Simulation summary

AgCuSe<sub>4</sub>O<sub>10</sub> in P-1, No. 2 / rVV10 / maximum local spin moment 0.478 μB
MnBa<sub>2</sub>TeO<sub>6</sub> in Fm-3m, No. 225 / TM (remark: not the ground state) / maximum local spin moment 4.442 μB [experiment: ordered moment 4.34 μB (for Mn, 2.1 K, neutron powder diffraction)]
MnVSe4 in P2/m / HISS / maximum local spin moment 3.855 μB
LiFeO<sub>2</sub> (lithium iron(III) oxide) in P2/c, No. 13 / HLE16 / maximum local spin moment 3.906 μB [experiment: LiFeO2 (tetragonal, I41/amd): ordered moment 4.5 μB (for Fe, 77 K)]
VSrF<sub>6</sub> in R-3m, No. 166 / AM05+SOC / maximum local spin moment 0.956 μB / largest orbital moment magnitude on any atom 0.090 μB
InMn<sub>2</sub>AgTe<sub>4</sub> in I-42m, No. 121, under biaxial strain of +1.5% in the (001) plane / r2SCAN meta-GGA / maximum local spin moment 4.467 μB / energy relative to the unstrained structure 1.703 meV/atom / average in-plane stress (tensile positive) 0.555 GPa
Fe2BiSbO8 in Immm, +1.6% uniaxial strain along [100] / TASK / maximum local spin moment 4.262 μB
Sn<sub>2</sub>GaFe<sub>3</sub> in P6/mmm, No. 191 / HSE06 hybrid DFT / maximum local spin moment 2.945 μB
FeLiF<sub>4</sub> in Cmmm, No. 65 / PBEsol+SOC / maximum local spin moment 4.066 μB / largest orbital moment magnitude on any atom 0.017 μB
VAgBaLiSe<sub>4</sub> in I-4, No. 82 / HSE06 hybrid DFT / maximum local spin moment 1.098 μB
SnCrO<sub>4</sub> in Cmmm, No. 65 / SOGGA / maximum local spin moment 2.045 μB
MnK<sub>2</sub>Cl<sub>4</sub>Br<sub>2</sub> in I4/mmm, No. 139, under biaxial strain of -1.2% in the (001) plane / DFT-LDA / maximum local spin moment 2.746 μB
CoP2O6 in P-31m, on the lattice of CoAs2O6 / GGA-PBEsol / maximum local spin moment 2.638 μB
Sn<sub>2</sub>RuMgO<sub>6</sub> in C2/m, No. 12 / HSE06 hybrid DFT / maximum local spin moment 0.855 μB
orthorhombic copper germanate in Pmma, No. 51, under biaxial strain of -1% in the (001) plane / rVV10 (remark: not the ground state) / maximum local spin moment 0.645 μB / energy relative to the unstrained structure 1.284 meV/atom / average in-plane stress (tensile positive) -1.684 GPa
VCa<sub>2</sub>O<sub>3</sub> in Immm, No. 71 / HLE16 / maximum local spin moment 2.876 μB
FeVF6 in Fm-3m / HLE17 (remark: not the ground state) / maximum local spin moment 4.161 μB
RuLiF<sub>6</sub> in P312, No. 149, under biaxial strain of +1% in the (11-20) plane / GGA-PBEsol / maximum local spin moment 1.717 μB / energy relative to the unstrained structure 0.436 meV/atom / average in-plane stress (tensile positive) 0.561 GPa
MnTiF6 in Fm-3m / r2SCAN+SOC / maximum local spin moment 4.616 μB / largest orbital moment magnitude on any atom 0.000 μB
VTlF3 in Pm-3m / PBEsol+SOC / maximum local spin moment 2.605 μB / largest orbital moment magnitude on any atom 0.027 μB
DyAg3Ga2 in P6/mmm, on the lattice of DyCu3Ga2 / HSE06 hybrid DFT / maximum local spin moment 4.544 μB
BiRuLaO<sub>6</sub> in P312, No. 149 / r2SCAN+rVV10 / maximum local spin moment 1.455 μB
NdKSe<sub>2</sub> in R-3m, No. 166 / TASK / maximum local spin moment 3.041 μB
NdHI<sub>2</sub> in P6<sub>3</sub>/mmc, No. 194, +1.5% [11-20]/[0001] shear strain / HSE06+D3(BJ) / maximum local spin moment 2.845 μB